DFT results

crystal, symmetry, case, method, remark, ω_max(Γ) [cm^-1], experiment
LiO, "P42/mnm, No. 136", "uniaxially strained by +1.6% along [100], zero transverse strain", hybrid DFT (HSE06), without LO-TO splitting, 938, "unstrained LiO (P63/mmc): highest zone-centre phonon 790 cm⁻¹ (powder, Raman)"
Ta2O5, Pmmn, -, PET-MAD-S 1.6+D3(BJ) (machine-learned potential), without LO-TO splitting, 969, -